Computed values

## Bi4PO4I in C2/m
mBJ results
hole mass (harmonic mean over directions): 0.856 m_e

## Zr3Cd in Pm-3m, on the lattice of Zr3Al
PBE results
density of states within about 0.2 eV of the Fermi level: 0.901 states/eV per atom
mean Fermi velocity: 2.960 10⁵ m/s
Drude plasma energy (mean over directions): 3.618 eV
resistivity times mean free path, ρλ (mean over directions): 15.20 10⁻¹⁶ Ω m²

## Sr2CoMoO6 in Fm-3m
PBEsol results
magnetic moment: 0.30 μB/atom

## LaHfNO2 in Pmma, at 6 GPa
PBE0@PBE results
theoretical smallest direct gap: 3.199 eV
expt.: LaHfNO2 (Pnma) at ambient pressure: band gap 3.35 eV

## InAlN2 in P3m1
LDA results
remark: doubtful: it includes the strain energy of another functional's geometry
formation energy: -0.81 eV/atom

## TiNbO4 in P-4m2, at 6 GPa
PBEsol results
lattice constant a: 3.424 Å
lattice constant c: 4.979 Å
density: 5.824 g/cm³
mean distance to the nearest neighbour: 1.958 Å
shortest distance from Ti to its first shell of neighbours: 1.957 Å
longest distance from Ti to its first shell of neighbours: 1.957 Å

## TiNb3Ru4 in Cmmm, -2% uniaxial strain along [100]
PBE results
lattice constant a: 6.546 Å
lattice constant b: 12.26 Å
lattice constant c: 3.091 Å
density: 9.784 g/cm³
mean distance to the nearest neighbour: 2.679 Å
shortest distance from Nb to its first shell of neighbours: 2.737 Å

## La2Cu9Ni3As7 in P-6
PBE results
formation energy: -0.30 eV/atom

## Nb4IrCu3 in P4/mmm, on the lattice of Zr4IrCu3
revPBE results
density of states within about 0.2 eV of the Fermi level: 1.169 states/eV per atom

## GeSe2 in P-3m1
rev-vdW-DF2 results
density: 5.560 g/cm³
mean distance to the nearest neighbour: 2.589 Å
lattice constant a: 3.625 Å
lattice constant c: 6.053 Å
shortest distance from Ge to another atom: 2.589 Å
expt.: GeSe2 (amorphous): density 4.16 g/cm³ (293 K)

## TaWMo2P4 in Amm2, -1% biaxial strain in the (001) plane
PBEsol results
density of states within about 0.2 eV of the Fermi level: 0.460 states/eV per atom
energy relative to the unstrained cell: 4.435 meV/atom
mean in-plane stress, positive in tension: -4.748 GPa

## ordered PbGe0.5Si2.5 in Cm
PET-MAD-S 1.6 (machine-learned potential) results
volume: 24.9 Å³/atom

## ordered Hf0.5Zr0.5N in P-6m2
LDA results
formation energy: -2.15 eV/atom

## B20 CoSi, +0.5% biaxial strain in the (001) plane
PBE results
density: 6.612 g/cm³
mean distance to the nearest neighbour: 2.319 Å
shortest distance from Co to its first shell of neighbours: 2.319 Å
longest distance from Co to its first shell of neighbours: 2.734 Å
strain normal to the (001) plane: -0.387 %
expt.: unstrained CoSi (P213): density 6.57 g/cm³

## PbF4 in I4/mmm, at 2 GPa
PBE+D3(BJ) results
theoretical smallest direct gap: 2.206 eV

## PtPdGeSi in Cc
PBEsol results
density of states within about 0.4 eV of the Fermi level: 0.261 states/eV per atom
energy relative to the Pm order: -10.31 meV/atom

## Lu8MnZn3 in P63mc
PBE results
magnetic moment: 0.11 μB/atom

## GeHfO4 in P321
LAK results
remark: doubtful: it includes the strain energy of another functional's geometry
formation energy: -2.68 eV/atom

## RbAu3S2 in C2/m, -2.25% uniaxial strain along [010], other dimensions held
r2SCAN results
remark: doubtful
electron effective mass: 0.72 m_e

## CsCdClI2 in Pmmm
PBE results
remark: without LO-TO splitting
highest zone-center phonon: 201 cm-1

## vacancy-ordered double perovskite Cs2PdBr6
r2SCAN results
remark: doubtful
hole mass (harmonic mean over directions): 1.372 m_e

## WMo2 in P-3m1, +1% biaxial strain in the (0001) plane
optB88-vdW results
remark: without LO-TO splitting
highest zone-center phonon: 223 cm-1

## Ti3GeO8 in P3m1, +1% biaxial strain in the (11-20) plane
MACE-MPA-0 (machine-learned potential) results
volume: 24.1 Å³/atom

## MgCd2SeTe2 in P3m1
HSE06@PBE results
theoretical band gap: 1.63 eV